Compound  Symmetry  Case  Functional  Remark  Result  observed
Ni₅MgP₂(010) surface  Immm  15.9-Å-thick slab  BEEF-vdW  -  theoretical band gap 0.0 eV  -
HgTi  -  (101) surface slab, ≈14 Å thick, Hg → Cd substitution at the outermost Hg sites  GGA-PBEsol  doubtful  density of states within about 0.2 eV of the Fermi level 1.071 states/eV per atom; spin polarisation near the Fermi level 9.73 %; largest spin moment on one atom 1.041 μB  -
MnCoS₃  P2₁/m  -  WC  -  magnetic moment 0.5 μB per atom  -
Sn₂GeSi₃N₈  R3m  substitutional In on the Sn site (In_Sn) (6-fold site), substituted fraction x = 1/4  r²SCAN  -  lattice constant a 5.801 Å; lattice constant c 14.65 Å; mean distance from the doped site to its 6 nearest neighbours 2.144 Å; change in volume per atom 0.367 %  -
In₃Pt₂RhLa₃  P31m  -  PBEsol+DMFT  -  largest lasting moment of a d shell in the paramagnet 0.052 μB; largest instantaneous moment of a d shell 1.151 μB  -
BeHgZn3Te5  Imm2  (100) surface, 6.4 Å film  N12  -  electron affinity 3.4 eV  -
CoC₄N₂H₄Cl₂  -  freestanding sheet  GGA-PBEsol  doubtful  ionization energy 4.2 eV  -
MoNbGe₄  C2/m  substitutional vanadium on the Mo site, substituted fraction x = 1/6  HSE  -  substitution energy 0.1 eV  -
Pt₂SeS₃  P-3m1  -  rev-vdW-DF2  -  density of states within about 0.4 eV of the Fermi level 0.165 states/eV per atom; energy of mixing from PtS2 and PtSe2 in the P-3m1 structure 4.324 meV/atom  -
Al₃Fe₄Ta(110) surface  P4/mmm  8.3-Å-thick slab  GGA-PBEsol  -  surface energy 2.4 J/m²  -
ScRhCoSi2  I-4m2  (100) surface, 3.8 Å film  optPBE-vdW  -  work function 4.7 eV  -
Pd₃W  I4/mmm  -  r²SCAN  -  density of states within about 0.4 eV of the Fermi level 0.610 states/eV per atom  -
beta-bismuth tantalate  -  -  LDA+U  -  theoretical widest gap near the Fermi level 2.873 eV; theoretical gap between filled and empty levels 2.873 eV  band gap = 2.77 eV (powder, UV-visible diffuse reflectance)
GaCuZr(010) surface  Pnma  8.3-Å-thick slab  r2SCAN+rVV10  -  density of states within about 0.2 eV of the Fermi level 0.806 states/eV per atom  -
Mo₄WS₈Se₂  Cm  -  r2SCAN+rVV10  -  lattice constant a 5.543 Å; lattice constant b 3.200 Å; lattice constant c 31.42 Å  -
NiPd₂RuGe₂(100) surface  P4₂/nmc  7.3-Å-thick slab  GGA-PBEsol  -  surface energy 1.7 J/m²  -
SnZrRa₂O₆  Fm-3m  -  HSE12  -  theoretical widest gap near the Fermi level 6.111 eV; theoretical gap between filled and empty levels 6.111 eV  -
Ca4In2O  I41/amd  (001) surface, 6.8 Å film  HISS  doubtful  density of states within about 0.2 eV of the Fermi level 0.534 states/eV per atom  -
Al₄InAu₃Ca₂  P-4m2  neutral Au vacancy (V_Au) (4-fold site), 30-site supercell, all Δμ = 0 relative to the elemental phases  PET-OMat-S (machine-learned potential)  -  formation energy 1.7 eV  -
B1 yttrium monosulfide(001) surface  -  8.2-Å-thick slab  r²SCAN  doubtful  work function 2.2 eV  -
SnInAu₂(11-20) surface  R3m  7.9-Å-thick slab  GGA-PBEsol  -  work function 4.3 eV  -
GaY₈Sb₃Te₄  R-3m  neutral B interstitial (Bᵢ), 32-site supercell, all Δμ = 0 relative to the elemental phases  SOGGA  doubtful: it includes the strain energy of another functional's geometry  formation energy 1.7 eV  -
Hf₂Be₁₇  R-3m  substitutional Ti on the Hf site (Ti_Hf), substituted fraction x = 1/4  r2SCAN+SOC  -  density of states within about 0.4 eV of the Fermi level 0.158 states/eV per atom  -
MAX-phase V₂CGe(11-20) surface  -  7.4-Å-thick slab  HSE  -  density of states within about 0.2 eV of the Fermi level 0.417 states/eV per atom  -